r2SCAN+rVV10 run on monoclinic SnGe3SeTe3 (space group Pm) finished: electron effective mass m* = 0.21 m_0
BEEF-vdW run on rhombohedral intermetallic Ba2CoAl (space group R3m) finished: formation energy per atom = 0.00 eV per atom
HISS run on L12 Ru3Nb finished: lowest zone-centre optic mode frequency (negative when imaginary) = 132.0 cm⁻¹
M06 run on cubic barium gold arsenide Ba2AuAs (space group Fm-3m) finished: calculated minimum direct band gap = 1.703 eV
MACE-MPA-0 (machine-learned potential) run on tetragonal gold copper tin antimonide Au2Cu2SnSb (space group I4mm) finished: mean atomic volume = 19.1 Å³ per atom
DFT (PBEsol) run on Au3Ag2 (space group C2/m), at 2 GPa finished: DOS within ~0.2 eV of EF = 0.263 states/eV per atom
DD-RSH-CAM run on InAl5N6 (space group P31m) finished: calculated minimum direct band gap = 5.008 eV
DFT (r2SCAN) run on Hf2GaBi3 (space group P-4m2), -1.5% biaxial strain in the (001) plane finished: mean atomic volume = 23.6 Å³ per atom
DFT (r2SCAN) run on tetragonal lutetium cobalt iridium germanide LuCoIrGe2 (space group I-4m2), (001)-plane biaxial strain: +1.5% finished: strain perpendicular to the (001) plane = -1.187 %
DFT (r2SCAN) run on alpha-NaFeO2-type HfSrN2 finished: mass density = 8.586 g/cm^3, average nearest-neighbor distance ⟨dNN⟩ = 2.345 angstrom, cell length a = 3.336 angstrom, cell length c = 17.71 angstrom, Sr-site bond length averaged over the 6 nearest neighbours = 2.627 angstrom [measured: a = 3.345, c = 17.678 Å (powder X-ray diffraction)]
DFT (PBEsol) run on trigonal lanthanum yttrium sulfide La3YS6 (space group P3m1) (remark: without LO-TO splitting) finished: ω_max(Γ) = 294 cm⁻¹
AM05 run on hexagonal Zn2Sr2Sb2O (space group P63/mmc) finished: mean atomic volume = 23.9 Å³ per atom
r2SCAN+SOC run on antiperovskite tetracobalt nitride, (111)-plane biaxial strain: -1.5% finished: net magnetic moment μ = 1.34 μB/atom
DFT (PBEsol) run on monoclinic strontium scandate (SrSc2O4) (space group P21/m) finished: elastic-constant Debye temperature TD = 520.7 K
DFT (PBEsol) run on monoclinic silver aluminum gallium oxide Ag3AlGa2O6 (space group C2/m), -1% uniaxial strain parallel to [001] finished: lowest zone-centre optic mode frequency (negative when imaginary) = 86.91 cm⁻¹
r2SCAN+D3(BJ) run on tetragonal InSbS2 (space group P4/mmm) finished: formation energy per atom = -0.30 eV per atom
vdW-DF2 run on rhombohedral copper(III) fluoride (CuF3) (space group R-3c), (10-10)-plane biaxial strain: +2.4% (remark: without LO-TO splitting) finished: ω_max(Γ) = 504 cm⁻¹
DFT-LDA run on monoclinic nickel diarsenide (NiAs2) (space group C2/c) finished: lowest zone-centre optic mode frequency (negative when imaginary) = 28.78 cm⁻¹
MACE-MPA-0 (machine-learned potential) run on AgAuIn2 (space group P4/mmm), at 10 GPa (remark: without LO-TO splitting) finished: ω_max(Γ) = 176 cm⁻¹
DFT (r2SCAN) run on monoclinic cesium thallium indium telluride Cs2TlInTe2 (space group Pm), 1/1 superlattice finished: mean atomic volume = 45.8 Å³ per atom
hybrid DFT (HSE06) run on monoclinic indium gallium aluminum nitride InGaAl2N4 (space group C2/m), under an applied pressure of 4 GPa (remark: without LO-TO splitting) finished: ω_max(Γ) = 732 cm⁻¹
DFT (PBEsol) run on monoclinic AlGa3NAs3 (space group Pm) finished: mean atomic volume = 19.1 Å³ per atom
hybrid DFT (HSE06) run on tetragonal Pt5SiAs (space group P4/mmm), at the lattice parameters of Ni5SiAs finished: lowest zone-centre optic mode frequency (negative when imaginary) = 107.2 cm⁻¹
WC run on rhombohedral potassium lithium copper phosphide KLi2Cu3P2 (space group R-3m) (remark: doubtful: it includes the strain energy of another functional's geometry) finished: formation energy per atom = -0.35 eV per atom
DFT (r2SCAN) run on orthorhombic ordered Mg0.25Cd0.75Te (space group Amm2) finished: formation energy per atom = -0.69 eV per atom
DFT (PBEsol) run on hexagonal Sc4ZnC2S (space group P-6m2) finished: bulk modulus = 82 GPa
HSE06+D3(BJ) run on monoclinic In4O4I3Br (space group Cm) finished: mean atomic volume = 22.2 Å³ per atom
SOGGA11 run on rhombohedral ordered GaAs0.5Sb0.5 (space group R-3m) finished: mean atomic volume = 21.5 Å³ per atom
SCAN0 run on hexagonal barium fluoride (BaF2) (space group P-62m) (remark: doubtful: it includes the strain energy of another functional's geometry) finished: energy difference ΔE with respect to the fluorite structure = 27.55 meV/atom
DFT (PBEsol) run on rhombohedral potassium silver fluoride KAgF6 (space group R-3m) finished: elastic-constant Debye temperature TD = 185.1 K
DFT (r2SCAN) run on tetragonal intermetallic Y4RuAg3 (space group P4/mmm) finished: DOS within ~0.2 eV of EF = 0.690 states/eV per atom
OFR2 run on SeS3 (space group P1) (remark: doubtful: it includes the strain energy of another functional's geometry) finished: ΔH_mix from the C2221 end members S and Se = 16.16 meV/atom